| compound | symmetry | theory | calculated VBM–CBM gap [eV] | experimental value |
|---|---|---|---|---|
| Li3VO4 | Pmn21 | DD-r2SCANH | 7.5 | optical gap 3.87 eV (single crystal, UV-visible transmission edge) |